Simulation summary

Ga3AlN4 (Amm2) by DFT-PBEsol → me* 0.20 m0
Mg₂PbSeTe₂ (Cm), on the lattice of PbCd2SeTe2 by r2SCAN+rVV10 → calculated Eg^dir 1.804 eV
Ba₃Cl₅I, freestanding sheet, on the lattice of Pb3ICl5 by RPBE (remark: doubtful) → ionization potential 7.16 eV
MoSnTe₆Ti (Cm), +1% biaxial strain in the (001) plane by rev-vdW-DF2 → maximum distance from Sn to its first-shell neighbors 3.050 Å, out-of-plane strain normal to (001) -0.317 %
C₄Si₃Ta (P3m1) by GFN1-xTB (tight binding) → DOS near EF (about ±0.2 eV) 0.361 states/eV per atom, G_Hill 91.53 GPa, Hill-averaged Young's modulus 234.8 GPa, second-order elastic constant C11 332.0 GPa, second-order elastic constant C12 121.1 GPa, second-order elastic constant C13 86.31 GPa
Hg₃O₆S (P3₁21), +1.2% biaxial strain in the (0001) plane by r2SCAN+D3(BJ) → me* 0.31 m0
ordered Ge₀.₅Si₀.₅SSe (C2), C2 order with 50% unlike pairs by PET-OMAD-S (machine-learned potential) → transverse elastic wave velocity in the polycrystal 1.890 km/s, Debye temperature derived from elastic moduli 215.1 K
K2Se3 (Cmc21) by CHGNet 0.3.0 (machine-learned potential) (remark: doubtful: it relaxed to a cell whose proportions differ from the given one's by over 8%) → minimum optical phonon frequency ω_min at the Γ point (imaginary modes negative) 13.05 cm^-1
CNbSiTi (R3m) by vdW-DF-cx (remark: doubtful: it includes the strain energy of another functional's geometry) → formation energy from the elements -0.68 eV per atom
Ge₂HfSi₂Ta₃ (Pm) by PET-MAD-S 1.6 (machine-learned potential) → G_Hill 84.66 GPa, Hill-averaged Young's modulus 219.5 GPa, Poisson's ratio νH in the Hill approximation 0.296, aggregate compressional wave velocity VP 4.944 km/s, transverse elastic wave velocity in the polycrystal 2.660 km/s, Debye temperature derived from elastic moduli 350.8 K
CrO₆W (P4/mmm), -3% biaxial strain in the (001) plane, other dimensions held by DFT-PBE → strain energy 46.85 meV atom⁻¹, mean biaxial stress (tension positive) -21.00 GPa
C₂N₂TaW₃ (Pmm2), +2% biaxial strain in the (001) plane by DFT-PBEsol → DOS near EF (about ±0.2 eV) 0.223 states/eV per atom, strain energy 22.36 meV atom⁻¹, mean biaxial stress (tension positive) 16.94 GPa
rutile GeO2 (P42/mnm) by DFT-PBEsol → me* 0.21 m0
ordered Hf₀.₅Ti₀.₅C (Cmmm) by optB86b-vdW (remark: doubtful) → average Fermi velocity 5.770 10⁵ m/s
orthorhombic perovskite strontium stannate (Pnma), +1% uniaxial strain along [010] by MACE-MPA-0 (machine-learned potential) → average volume per atom 13.8 Å³ per atom; vs measured: unstrained SrSnO3 (Pnma): volume = 13.13 Å³/atom (diffraction)
Ni3Sb (P63/mmc) by DFT-r2SCAN → DOS near EF (about ±0.2 eV) 0.744 states/eV per atom
ordered Ga₀.₅Al₀.₅N (Pm) by MACE-MPA-0 (machine-learned potential) → formation energy from the elements -0.63 eV per atom
InN₈Sc₆Y (Pm) by DFT-PBE (remark: doubtful: it includes the strain energy of another functional's geometry) → formation energy from the elements -1.57 eV per atom
bismuth phosphide (R3m) by DFT-PBEsol (remark: without LO-TO splitting) → highest optical phonon frequency at Γ 207 cm^-1
ordered Mg₀.₂Zn₀.₈O (R3m), -0.5% biaxial strain in the (0001) plane by DFT-PBEsol → direction-averaged hole mass mh (harmonic mean) 0.552 m0, strain energy 0.440 meV atom⁻¹, mean biaxial stress (tension positive) -1.250 GPa
Ca₂CuFeO₄ (P4/mmm), +3.6% biaxial strain in the (001) plane by DFT-HSE06 → calculated electronic band gap 0.00 eV
Br₃Cl₃CsKPt (R3m), on the lattice of CsRbPtCl3Br3 by DFT-PBE → second-order elastic constant C33 16.12 GPa, second-order elastic constant C44 3.47 GPa
AsBInN (R3m), on the lattice of InBNP by DFT-PBEsol → B0 166 GPa
ordered In₀.₅Al₀.₅BN₂ (P4̄m2) by DFT-PBE → average volume per atom 9.2 Å³ per atom
S₆Sn₂Ti, freestanding sheet by DFT-PBE → calculated electronic band gap 0.60 eV
ordered Cd₀.₅Zn₀.₅Te (Pmm2), +1.5% biaxial strain in the (001) plane by DFT-PBE → unit cell dimension a 4.580 Å, b 4.580 Å, unit-cell edge length c 18.98 Å, volumetric mass density 5.420 g/cc, mean nearest-neighbour (NN) spacing 2.760 Å, shortest bond length from Te to its first coordination sphere 2.712 Å
ordered Mg₀.₅Zn₀.₅O (P3m1), -0.75% biaxial strain in the (0001) plane by PET-OMAD-S (machine-learned potential) → strain energy 0.825 meV atom⁻¹, mean biaxial stress (tension positive) -1.530 GPa
CsLiMnO₃ (Cmcm) by PBE+U → average volume per atom 16.8 Å³ per atom
GeMgO₂ (P4mm) by rev-vdW-DF2 (remark: doubtful) → direction-averaged hole mass mh (harmonic mean) 1.571 m0
15R-zinc sulfide by DFT-PBEsol → minimum optical phonon frequency ω_min at the Γ point (imaginary modes negative) 48.17 cm^-1
Al8P7As (Cm) by DFT-PBEsol → shortest bond length from Al to its first coordination sphere 2.373 Å, maximum distance from Al to its first-shell neighbors 2.607 Å
Cd₃S₂Se (I4̄m2) by Stillinger-Weber (force field) → B0 58 GPa